{"formula": "WV2S4", "sg": "P-1", "xc": "DFT (r2SCAN)", "bulk modulus [GPa]": 93}
{"formula": "SrLi2GeS4", "sg": "I-42m", "xc": "DFT (r2SCAN)", "electron DOS mass [m_0]": 0.45, "hole DOS mass [m_0]": 0.91, "minimum interband spacing to the next-higher band over near-edge electron states [eV]": 2.08, "effective electron mass m_n* in the direction of lowest mass [m_0]": 0.41, "electron effective mass in the heaviest direction [m_0]": 0.49, "absolute CBM offset between spin channels [eV]": 0.00}
{"formula": "CuY", "sg": "Pm-3m", "xc": "DFT (r2SCAN)", "average energy of a set of vacancies [eV]": 1.44}
{"formula": "Pb3ZrTi2O9", "sg": "Pmm2", "xc": "DFT (r2SCAN)", "magnetization M [μB/atom]": 0.00}
{"formula": "ZrIr2SnSb2", "sg": "P-4m2", "xc": "r2SCAN+rVV10", "bulk modulus [GPa]": 150}
{"formula": "AlTi2N MAX phase", "xc": "DFT (r2SCAN)", "shear elastic modulus [GPa]": 130, "Young's modulus E [GPa]": 311, "measured": "shear modulus = 112 GPa (ultrasonic pulse echo), Young's modulus = 286 GPa (MAX phase, hexagonal)"}
{"formula": "W6O17", "sg": "P2/m", "xc": "DFT (r2SCAN)", "shear elastic modulus [GPa]": 76, "Young's modulus E [GPa]": 198}
{"formula": "PuGa3", "sg": "P63/mmc", "xc": "DFT (r2SCAN)", "E_form [eV/atom]": -0.47}